[HSE06@PBE] monoclinic Cd₃STe₂ (space group Cm, no. 8), pressure: 1 GPa: computed minimum direct band gap = 0.996 eV
[MACE-MPA-0 (machine-learned potential)] orthorhombic Hf₂W (space group Fmmm, no. 69): K0 = 140 GPa
[DFT (LDA)] dyscrasite (Ag₃Sb) (space group Pmm2, no. 25): density of states N(E) averaged over approximately EF ± 0.2 eV = 0.274 states/eV per atom
[DFT-PBEsol] tetragonal Y₂Ti₂O₃S₃ (space group P4̄m2, no. 115), pressure: 2.5 GPa: density of states N(E) averaged over approximately EF ± 0.2 eV = 0.553 states/eV per atom, DOS spin polarization near EF = -9.76 %, largest atomic spin magnetic moment = 0.132 μ_B
[DFT-PBE] hexagonal SrAgAs (space group P6₃/mmc, no. 194): mean atomic volume = 25.8 Å3/atom [expt.: volume = 24.55 Å³/atom (diffraction)]
[MACE-MPA-0 (machine-learned potential)] LaY3O6 (space group P3m1): mean atomic volume = 14.5 Å3/atom
[DFT-PBEsol] cubic Sn₂LaNbO₆ (space group Fm3̄m, no. 225): hole effective mass (harmonic mean over directions) = 0.457 m₀
[DFT (LDA)] cubic CoPb (space group Pm3̄m, no. 221): ΔEf = 0.64 eV per atom
[DFT-PBE] orthorhombic Ag₂Cu₂OS (space group Cmm2, no. 35), uniaxially strained by -2% along [100]: hole effective mass (harmonic mean over directions) = 0.365 m₀, strain energy Es = 0.525 meV per atom, uniaxial stress (tension positive) = -0.411 GPa
[TPSS] SnSiO4 (space group Pc), +1% biaxial strain in the (001) plane: mean atomic volume = 16.5 Å3/atom
[HSE03] tetragonal In₃Ga₂AlAs₆ (space group P4̄m2, no. 115): computed band gap Eg = 0.82 eV
[DFT-PBE] TiSi2O6 (space group C2), +1% biaxial strain in the (100) plane: hole effective mass (harmonic mean over directions) = 3.024 m₀, strain energy Es = 0.486 meV per atom, average in-plane normal stress (+ tensile, − compressive) = 0.552 GPa